Simulation summary

[DFT-PBEsol] Mg₂SiO₄ (dimagnesium silicate) (Fd-3m), -3% isotropic strain within the (001) plane: electron effective mass = 0.40 m_e
[GFN1-xTB (tight binding)] Sn₂SiGe₃ (Imm2), +1% isotropic strain within the (001) plane: energy relative to the unstrained cell = 1.529 meV/atom, mean in-plane stress, positive in tension = 0.850 GPa
[SevenNet-l3i5 (machine-learned potential)] NaH₂Sb₃O₉ (P-1) (remark: without LO-TO splitting): highest zone-center phonon = 3077 cm-1
[DFT-PBEsol] CsGeI₃ (caesium germanium iodide) (R3m): volume = 40.0 Å³/atom [measured: volume 42.79 Å³/atom (293 K, diffraction)]